With rVV10, we obtain for O1-nickel dioxide (+3% [0001] uniaxial strain) (remark: doubtful: it relaxed to a cell whose proportions differ from the given one's by over 8%) a volume per atom of 10 Å3/atom.
Calculations on BF₂ (No. 14) with r2SCAN+rVV10 (remark: doubtful: two programs disagree under rev-vdW-DF2) yield a volume per atom of 12 Å3/atom. Experiment gives it a volume of 14.07 Å³/atom (diffraction).
Calculations on YMnSb2 (P4/nmm) with PET-OMat-S (machine-learned potential) yield a volume per atom of 24 Å3/atom.
With PET-OMat-S+D3(BJ) (machine-learned potential), we obtain for magnesium germanium nitride (MgGeN₂) (No. 166) (+0.5% [11̄00] uniaxial strain) a volume per atom of 9 Å3/atom.
Calculations on Zn₂Os₂LaC (No. 123) with optB88-vdW yield a volume per atom of 16 Å3/atom.
Calculations on C8H6BrN3O2 (P-1) with r2SCAN+D3(BJ) yield a volume per atom of 11 Å3/atom. Experiment gives it a volume of 11.27 Å³/atom (298 K, diffraction).
With PET-OMat-S (machine-learned potential), we obtain for ordered Sn₂CdS₁.₅Te₁.₅ (No. 156) a volume per atom of 27 Å3/atom.
Calculations on C₈H₆N₂O₂S₄ (No. 2) (at 4 GPa) with r2SCAN+D3(BJ) yield a volume per atom of 10 Å3/atom. When C8H6N2O2S4 (P-1) at ambient pressure is measured, the volume is 12.81 Å³/atom (298 K, diffraction).
Calculations on TiBr₂Cl (No. 38) with HSE06+D3 yield a volume per atom of 28 Å3/atom.
With DFT (r2SCAN), we obtain for Al7N3Sb2As2 (P1) a volume per atom of 17 Å3/atom.
Calculations on HfAu5Zn4 (P4/mmm) with MACE-MPA-0 (machine-learned potential) yield a volume per atom of 17 Å3/atom.
Calculations on ZnAg₂GeS₂Se₂ (No. 42) with DFT (PBEsol) yield a volume per atom of 22 Å3/atom.
Calculations on LuAlO₃ (No. 167) with DFT (PBEsol) yield a volume per atom of 13 Å3/atom.
Calculations on Hf₂ZrSiC₄ (No. 160) with optPBE-vdW yield a volume per atom of 12 Å3/atom.
With hybrid DFT (HSE06), we obtain for B2 RuV (+1.2% [111] uniaxial strain) a volume per atom of 13 Å3/atom. Experiment gives unstrained RuV (Pm-3m) a volume of 13.50 Å³/atom (diffraction).
With PET-OMat-S (machine-learned potential), we obtain for Pt₃OsY₂Si₄ (No. 115) a volume per atom of 17 Å3/atom.